Calculated properties

Ga2MnV3C2 (P3m1)
functional: DFT (r2SCAN)
average volume per atom: 11.8 Å³ per atom

In3AlO6 (R3), at 9 GPa
functional: DFT (PBEsol)
average volume per atom: 11.0 Å³ per atom

Ga3B4N6As (R3m)
functional: PET-MAD-S 1.6 (machine-learned potential)
average volume per atom: 9.3 Å³ per atom

Zn2Hg2CdSe5 (R3m), R3m order with 12% unlike pairs
functional: DFT (PBEsol)
average volume per atom: 26.1 Å³ per atom

CaCsSbCl6 (P312), +1% biaxial strain in the (0001) plane
functional: DFT (r2SCAN)
average volume per atom: 36.8 Å³ per atom

Cr8InGa (P4/m)
functional: PET-OMat-S (machine-learned potential)
average volume per atom: 12.7 Å³ per atom

Ag4SrGe3 (P4/mmm)
functional: optB88-vdW
average volume per atom: 21.7 Å³ per atom

GaInSc2N4 (Amm2)
functional: DFT (PBEsol)
average volume per atom: 13.8 Å³ per atom

Cr3Si-type NiV3
functional: PET-OMat-S (machine-learned potential)
average volume per atom: 12.7 Å³ per atom

Ti2LiC (R-3m)
functional: DFT (r2SCAN)
average volume per atom: 15.3 Å³ per atom

Pb3CdSe4 (P4/mmm), +1% biaxial strain in the (100) plane
functional: DFT (PBEsol)
average volume per atom: 27.4 Å³ per atom

K2BiLuF8 (P4/mmm)
functional: DFT (PBEsol)
average volume per atom: 15.4 Å³ per atom

CrMo5 (C2/m)
functional: DFT (r2SCAN)
average volume per atom: 15.0 Å³ per atom

Na2GeN2 (C2/m)
functional: hybrid DFT (HSE06)
average volume per atom: 16.5 Å³ per atom

coesite (SiO2) (C2/c), -1.6% biaxial strain in the (010) plane
functional: hybrid DFT (HSE06)
average volume per atom: 11.3 Å³ per atom
experimental value: unstrained SiO2 (C2/c): volume 11.38 Å³/atom (diffraction)

MnIrCoAl (F-43m)
functional: DFT (r2SCAN)
average volume per atom: 12.7 Å³ per atom

ReTiS3Se (R3m)
functional: DFT (LDA)
average volume per atom: 17.4 Å³ per atom

AgFe8 (I4/mmm)
functional: PET-OMat-S (machine-learned potential)
average volume per atom: 12.4 Å³ per atom

Ga4CdP4S (R3m), +0.75% biaxial strain in the (10-10) plane
functional: DFT (PBEsol)
average volume per atom: 21.1 Å³ per atom

Mn3AsCl2Br (Pm)
functional: DFT (PBEsol)
average volume per atom: 27.3 Å³ per atom

Sn4Cu3Ag9 (Pm), -3% biaxial strain in the (010) plane
functional: DFT (r2SCAN)
average volume per atom: 17.2 Å³ per atom

ZnNa4P2 (R-3m)
functional: DFT (PBEsol)
average volume per atom: 24.6 Å³ per atom

Ag2PdSe (Cmcm), -0.75% biaxial strain in the (001) plane
functional: DFT (PBEsol)
average volume per atom: 17.5 Å³ per atom

Ga2Cr5Ti (P-4m2), -1.5% uniaxial strain along [100]
functional: DFT (PBEsol)
average volume per atom: 12.1 Å³ per atom

Al3S4 (Fd-3m)
functional: r²SCAN+D4
average volume per atom: 17.7 Å³ per atom

platinum (Pt) (R-3m)
functional: DFT (LDA)
average volume per atom: 14.9 Å³ per atom
experimental value: Pt (Fm-3m): volume 15.09 Å³/atom (diffraction)

CuCo9WTi (R3m)
functional: DFT (PBEsol)
average volume per atom: 11.1 Å³ per atom

Al2InGaSe2S2 (P1)
functional: rev-vdW-DF2
remark: doubtful: it relaxed to a cell whose proportions differ from the given one's by over 8%
average volume per atom: 24.2 Å³ per atom

TaSi5CGe5 (P3m1)
functional: DFT (PBEsol)
average volume per atom: 19.6 Å³ per atom

Nb2Cu (P63/mmc), at 10 GPa
functional: mBEEF
average volume per atom: 14.9 Å³ per atom

Ni2Ir3Mo5 (Cm), at 10 GPa
functional: hybrid DFT (HSE06)
average volume per atom: 13.5 Å³ per atom

Ni3Ru5 (Cmmm)
functional: SevenNet-0 (machine-learned potential)
average volume per atom: 12.8 Å³ per atom